SrWO4 (I41/amd)
functional: r²SCANh
computed widest gap near the Fermi level: 5.805 eV
computed gap between filled and empty levels: 5.805 eV

HgIn2Se4 (mercury indium selenide) (I-4), Al_{Hg}, substitution level 1/5
functional: revTPSS
computed widest gap near the Fermi level: 0.780 eV
computed gap between filled and empty levels: 0.000 eV
observed: undoped HgIn2Se4 (I-4): band gap 1.45 eV

Bi4Se3Te3 (Cm), Sb_{Bi} (site 3 of 4), substitution level 1/12
functional: HSE06
computed widest gap near the Fermi level: 0.461 eV
computed gap between filled and empty levels: 0.461 eV

LuGaO3 (P3m1), Zr substituting for Lu, under -3.6% of biaxial strain in the (0001) plane (on the ordered crystal's own axes), 14.3% Zr
functional: PBEsol
computed widest gap near the Fermi level: 1.914 eV
computed gap between filled and empty levels: 0.000 eV

WMoSTe3 (P3m1), Sb_{Te} (site 1 of 3), 8.33% Sb-doped
functional: LDA
computed widest gap near the Fermi level: 0.322 eV
computed gap between filled and empty levels: 0.000 eV

spinel cadmium indium oxide
functional: HSE06@PBE
computed widest gap near the Fermi level: 2.284 eV
computed gap between filled and empty levels: 2.284 eV

YScAlN3 (P3m1)
functional: HSE06
computed widest gap near the Fermi level: 1.327 eV
computed gap between filled and empty levels: 1.327 eV

PbHg2Zn3Se6 (Cm)
functional: WC
computed widest gap near the Fermi level: 1.093 eV
computed gap between filled and empty levels: 1.093 eV

YScTa2O8 (P2), Li_{i}^×, calculated in a cell of 24 atoms
functional: r2SCAN
computed widest gap near the Fermi level: 4.623 eV
computed gap between filled and empty levels: 0.000 eV

Ba3SrNb2O9 (P-3m1)
functional: PBEsol
computed widest gap near the Fermi level: 2.962 eV
computed gap between filled and empty levels: 2.962 eV

WMoS3Se (P3m1), W_{Mo}^×, calculated in a cell of 24 atoms
functional: PBE0@PBE
computed widest gap near the Fermi level: 1.898 eV
computed gap between filled and empty levels: 1.898 eV

Ba2BiTaO6 (R-3), Si substituting for Bi, 1 in 4
functional: PBE
computed widest gap near the Fermi level: 1.206 eV
observed: Ba2BiTaO6 (R-3): band gap 3.2 eV (film, 40 nm, optical absorption)